K2Ag2ZrTe4 in C222 / DFT-PBEsol / calculated E_gap: 1.13 eV
Cu2ZnIn2Se2S3 in Cm / r2SCAN0 / calculated E_gap: 1.70 eV
IrGeP in Pmn21, (110) surface, 10.1 Å film / optB86b-vdW / calculated E_gap: 0.00 eV
InSbTe4 in C2/m, (010)-oriented surface, thickness t = 8.6 Å / DFT (LDA) / calculated E_gap: 0.00 eV
zinc blende BeTe / LC-ωPBE / calculated E_gap: 6.87 eV [observed: band gap 2.7 eV (zincblende)]
Pr2O2S in P-3m1 / hybrid DFT (HSE06) (remark: doubtful) / calculated E_gap: 2.98 eV
Nb2V3Al in P6_3/mmc / HISS / calculated E_gap: 0.00 eV
VMo4 in C2/m, (100)-oriented surface, thickness t = 12.6 Å / hybrid DFT (HSE06) / calculated E_gap: 0.00 eV
theta-Al2O3 in C2/m, (100)-oriented surface, thickness t = 5.7 Å / DFT (LDA) / calculated E_gap: 4.32 eV [observed: bulk Al2O3 (θ, C2/m): band gap 7.4 eV]
Zr2CoSi2 in C2/m, (001)-oriented surface, thickness t = 8.2 Å / r2SCAN+rVV10 / calculated E_gap: 0.00 eV
KTaO3 in C2/c, (110) surface, 7.8 Å film / hybrid DFT (HSE06) / calculated E_gap: 4.92 eV [observed: bulk KTaO3 (Pm-3m): band gap 3.5 eV (powder, diffuse reflectance)]
ZnSnBi2 in I-42d, (110)-oriented surface, thickness t = 9.1 Å / hybrid DFT (HSE06) / calculated E_gap: 0.25 eV
Sc3ZnN in R-3c, (10-10)-oriented surface, thickness t = 7.1 Å / optB88-vdW / calculated E_gap: 0.00 eV
Sr6InAl in I4/mmm, (100) surface, 11.4 Å film / hybrid DFT (HSE06) / calculated E_gap: 0.00 eV
SnSe in P2_1/m / M06-SX / calculated E_gap: 0.80 eV [observed: SnSe (orthorhombic distorted rock salt): band gap 0.9 eV (300 K, indirect)]
Sc4RhInGa2 in R-3m, (11-20)-oriented surface, thickness t = 4.7 Å / optPBE-vdW / calculated E_gap: 0.00 eV
alpha-Ta2C in P-3m1 / mBEEF / calculated E_gap: 0.00 eV [observed: band gap 0 eV (a metal, no gap)]
LiCN in Pnma, (110)-oriented surface, thickness t = 10.1 Å / HSE12 / calculated E_gap: 7.58 eV
CsRhSe2 in R3m, (11-20)-oriented surface, thickness t = 5.8 Å / DFT (r2SCAN) / calculated E_gap: 0.15 eV
SnB2O3F2 in P31m, isolated sheet, 1-layer-thick film / mBEEF / calculated E_gap: 4.68 eV [observed: bulk SnB2O3F2 (P31m): band gap 5.1 eV (powder, UV-vis reflectance)]
Pd8Au2Te in C2/m, (100)-oriented surface, thickness t = 13.7 Å / hybrid DFT (HSE06) / calculated E_gap: 0.00 eV
MnFe2Ni in I4/mmm, (100)-oriented surface, thickness t = 5.2 Å / hybrid DFT (HSE06) / calculated E_gap: 0.00 eV
Sr2Ag2Ga in C2/c, (100)-oriented surface, thickness t = 5.0 Å / hybrid DFT (HSE06) / calculated E_gap: 0.00 eV
WRh8 in I4/mmm / PBEsol+DMFT / calculated E_gap: 0.00 eV
Sn2HgBi2 in P4/mbm / DFT (r2SCAN) / calculated E_gap: 0.00 eV
Ti2WRh in P4/mmm / HSE03 / calculated E_gap: 0.00 eV
La2YIn3Te6 in C2/m, (010)-oriented surface, thickness t = 13.3 Å / BEEF-vdW / calculated E_gap: 0.74 eV
CdMgZnS3 in Pm / DFT (LDA) / calculated E_gap: 1.66 eV
Ge2PtS2Te2 in C2/m, sheet, 2 layers / HSE06+D3 / calculated E_gap: 1.13 eV
SrMoNiP2 in I-4m2, (100) surface, 3.9 Å film / DFT-PBEsol / calculated E_gap: 0.00 eV
KHg4BiAs2 in P4mm / DFT-PBEsol / calculated E_gap: 0.00 eV
Ta8Rh in I4/mmm, (110) surface, 13.6 Å film / hybrid DFT (HSE06) / calculated E_gap: 0.00 eV